According to DFT (r2SCAN), Hf4GaSi (space group I422) has a V/N of 19.1 Å³ per atom.

At the hybrid DFT (HSE06) level, Pt4Ni (space group #87) (remark: doubtful: a reported test of magnetic order or of stability may not show what is said of it) shows a maximum phonon frequency at Γ (simulation cell) of 199.6 1/cm.

At the hybrid DFT (HSE06) level, GaTaO4 (space group #30) shows a V/N of 10.6 Å³ per atom.

At the r²SCAN+D3(BJ) level, ScSb2Se2S2Br (space group #12) (uniaxial strain ε = +2% along [010]) (remark: without LO-TO splitting) shows a highest-frequency Γ mode without LO–TO splitting of 291 1/cm.

At the MACE-MPA-0 (machine-learned potential) level, LiLa2CuO2Te2 (space group P-4m2) shows a lowest zone-centre optic mode frequency (negative when imaginary) of 56.29 1/cm.

At the r²SCAN+D3(BJ) level, Zn4SSeTe2 (space group P3m1) shows an enthalpy of formation of -0.67 eV atom⁻¹.

At the DFT (r2SCAN) level, CdIn4As4S (space group #160) shows a V/N of 28.0 Å³ per atom.

At the DFT (r2SCAN) level, BiGaF6 (space group #148) (remark: doubtful: it relaxed to a cell whose proportions differ from the given one's by over 8%; without LO-TO splitting) shows a highest-frequency Γ mode without LO–TO splitting of 582 1/cm.

According to DFT (LDA), Hf2ZrAl3 (space group #65) has a theoretical energy gap of 0.00 eV.

At the DFT (r2SCAN) level, MgV2O6 (space group C2/m) shows an enthalpy of formation of -2.66 eV atom⁻¹. Experimentally, it has a formation enthalpy of -526.19 kcal/mol (298 K).

At the DFT-PBEsol level, BaSr3Hf4O12 (space group #123) shows a Voigt–Reuss–Hill shear modulus of 105.9 GPa, a Young's modulus (Voigt–Reuss–Hill average) of 264.4 GPa, an elastic tensor component C11 of 368.9 GPa, an elastic tensor component C12 of 79.33 GPa and an elastic tensor component C13 of 78.31 GPa.

According to DFT-PBEsol, Ti3Mo2Zr3C8 (space group #156) has a V/N of 13.9 Å³ per atom.

According to mBEEF, LaAu2AgZn2 (space group #164) (using the SrAu2AgZn2 cell parameters) has a DOS near E_F (about ±0.2 eV) of 0.590 states/eV per atom.

According to DFT-PBEsol, TlZrS2Cl (space group #11) has a bulk modulus K of 29 GPa.

At the DFT-PBEsol level, BaSr3S4 (space group #65) shows a low-frequency dielectric constant of 12.5.

At the DFT-PBEsol level, TaNbMo3 (space group I4mm) shows an enthalpy of formation of -0.16 eV atom⁻¹.

According to PET-OMAD-S (machine-learned potential), Al3Ga (space group #221) has a polycrystalline longitudinal sound velocity of 5.243 km/s, a speed of sound (shear waves, polycrystal) of 2.461 km/s and an elastic-constant Debye temperature T_D of 325.1 K.

At the MS-B86bl level, In4Al2NSb5 (space group Pm) shows a DOS near E_F (about ±0.4 eV) of 0.161 states/eV per atom.

According to r²SCAN+D4, LiCd2AlSe4 (space group #82) has a m_h* (harmonic average over directions) of 0.472 m_0.

At the PET-OMat-S (machine-learned potential) level, NiCo2SiGe (space group #187) shows an elastic tensor component C44 of 78.25 GPa, a Hill-averaged Poisson ratio of 0.337, a polycrystalline longitudinal sound velocity of 6.031 km/s, a speed of sound (shear waves, polycrystal) of 2.988 km/s and an elastic-constant Debye temperature T_D of 431.5 K.

According to hybrid DFT (HSE06), Cs3CuF6 (space group #2) (at 6 GPa) has a longest Cs–X distance (X = first-shell neighbor) of 3.245 Å and a volumetric strain of -12.44 %.

At the GW (G₀W₀@r²SCAN) level, InGaZnO4 (space group #160) (strained +1.5% in shear between [0001] and [11-20]) shows a theoretical direct band gap of 3.105 eV. Experimentally, unstrained InGaZnO4 (R-3m) has a band gap of 3.5 eV (single crystal).

At the hybrid DFT (HSE06) level, Ba3Cd2Sb4 (space group #12) shows a V/N of 35.3 Å³ per atom. In experiments on Ba3Cd2Sb4 (C2/m), the volume is 34.31 Å³/atom (120 K, diffraction).

At the r²SCAN+rVV10 level, SnSe (space group #166) (using the GeSe cell parameters) shows a DOS near E_F (about ±0.2 eV) of 0.275 states/eV per atom and a Fermi-surface average of v_F of 5.930 10⁵ m/s.

At the vdW-DF-cx level, Ba2Sr2SbBr5 (space group #71) shows an enthalpy of formation of -2.26 eV atom⁻¹.

At the SOGGA level, CdAl2 (space group #225) shows an enthalpy of formation of 0.29 eV atom⁻¹.

According to DFT (r2SCAN), L12 Pt3Ag (uniaxial strain ε = +1.6% along [001]) (remark: without LO-TO splitting) has a highest-frequency Γ mode without LO–TO splitting of 198 1/cm.

According to DFT-PBEsol, Ta2V3Fe (space group #166) (remark: without LO-TO splitting) has a highest-frequency Γ mode without LO–TO splitting of 415 1/cm.

At the DFT (r2SCAN) level, CePdBi (space group P63/mmc) shows a DOS near E_F (about ±0.2 eV) of 0.302 states/eV per atom, an electron spin polarization in an energy window around E_F of 83.45 % and a maximum atom-resolved spin moment of 1.009 μ_B.

At the DFT-PBEsol level, BaSrCaFeO5 (space group #44) (at 4 GPa) (remark: without LO-TO splitting) shows a highest-frequency Γ mode without LO–TO splitting of 600 1/cm.

At the DFT (r2SCAN) level, CsCaCl3 (space group #127) shows an enthalpy of formation of -2.63 eV atom⁻¹.

At the PET-MAD-S 1.6 (machine-learned potential) level, CdZnSeTe (space group #25) (biaxial ε_∥ = +3%, (001) plane) shows an energy difference ΔE with respect to the unstrained lattice of 8.252 meV atom⁻¹ and a mean in-plane stress σ_∥ (positive = tensile) of 1.528 GPa.